Computed values

At the HSE03 level, a freestanding sheet of GeSb2STe3 (+1.5% in-plane uniaxial strain perpendicular to the shortest lattice vector) shows a calculated VBM–CBM gap of 0.50 eV.
According to GGA-PBE, HfPtSi (No. 62) ((001) plane strained biaxially by +1.2%) has a calculated VBM–CBM gap of 0.00 eV.
According to MS2, scheelite SrWO4 has a calculated VBM–CBM gap of 4.66 eV.
According to HSE06@PBE, HfZrO4 (P-4m2) (+1.6% biaxial strain in the (001) plane, other dimensions held) has a calculated VBM–CBM gap of 6.03 eV.
According to GW (G₀W₀@PBE), ordered AlP0.5As0.5 (No. 115) (sheared by +4.5% between the [001] and [110] axes) has a calculated VBM–CBM gap of 1.88 eV.
According to GW (G₀W₀@PBE), AlBN2 (No. 187) has a calculated VBM–CBM gap of 3.69 eV.
According to HSE, Ruddlesden-Popper Sr2TiO4 (No. 139) has a calculated VBM–CBM gap of 3.42 eV. As measured, Sr2TiO4 (I4/mmm) has a band gap of 3.52 eV (powder, 295 K, diffuse reflectance).
According to HSE06@PBE, ordered Ge0.5Si0.5O2 (No. 65) ((001) plane strained biaxially by +1%) has a calculated VBM–CBM gap of 4.91 eV.